Compound  Space group  System  measured  Functional  Remark  Result
tetragonal RbCo2Se2  I4/mmm  -  ordered moment = 0.59 μB (single crystal, for Co, SQUID-VSM magnetisation)  PBEsol  -  density of states within about 0.2 eV of the Fermi level 0.812 states/eV per atom; spin polarisation near the Fermi level 34.32 %; largest spin moment on one atom 0.783 μB; magnetocrystalline anisotropy (positive for an easy axis) -0.216 meV/atom; magnetocrystalline anisotropy per volume (positive for an easy axis) -1.746 MJ/m³; orbital moment of the most magnetic element 0.019 μB
Cs5AuO2Te  P4/mmm  -0.75% uniaxial strain along [001]  -  SCAN+rVV10  -  median energy of the optical transitions 6.023 eV
monoclinic NiPtGe2  P2_1/m  -  -  r2SCAN  -  density of states within about 0.2 eV of the Fermi level 0.212 states/eV per atom
trigonal La2Cu2ZnCd  P-3m1  -  -  HSE06  doubtful: it includes the strain energy of another functional's geometry  energy of formation -0.25 eV/atom
monoclinic SnTiSSe3  Pm  -  -  r2SCAN+rVV10  -  energy of formation -0.87 eV/atom
triclinic C13H6S12  P-1  -  -  HSE06+D3  -  theoretical smallest direct gap 2.154 eV; hole mass (harmonic mean over directions) 1.321 m_e
tetragonal InGa2AlAs4  P-42m  -  -  HSEsol  -  theoretical band gap 1.37 eV
orthorhombic In3GaAs2Sb2  Pmm2  -  -  N12  -  volume 29.9 Å³/atom
monoclinic C2H9N4O4Sb  Cc  -  -  SevenNet-0+D3(BJ) (machine-learned potential)  -  energy of formation -0.73 eV/atom
tetragonal VAu  P4/mmm  -  -  r2SCAN  -  lattice constant c 4.123 Å; density 12.94 g/cm³
monoclinic Co2Hf3Si4  C2/m  -  -  PET-OMat-S (machine-learned potential)  -  lowest optical phonon at the zone centre (negative if imaginary) 67.18 cm⁻¹
monoclinic In3AsS3  Cm  -  -  sX-LDA  -  theoretical smallest direct gap 0.848 eV; median energy of the optical transitions 5.106 eV
Al4NP2Sb  P3m1  on the lattice of Ga4NP2Sb  -  r2SCAN  -  density of states within about 0.2 eV of the Fermi level 0.078 states/eV per atom
orthorhombic Zr3NbCN2  Imm2  -  -  PBEsol  -  volume 13.3 Å³/atom
orthorhombic Cr3C2  Cmcm  +2.4% strain along [010], no Poisson relaxation  -  MACE-MPA-0 (machine-learned potential)  -  energy relative to the unstrained cell 6.162 meV/atom; uniaxial stress, positive in tension 9.268 GPa
monoclinic PdNi2BiIn6  Pm  -  -  r2SCAN  -  mean distance from the Bi site to its 11 nearest neighbours 3.549 Å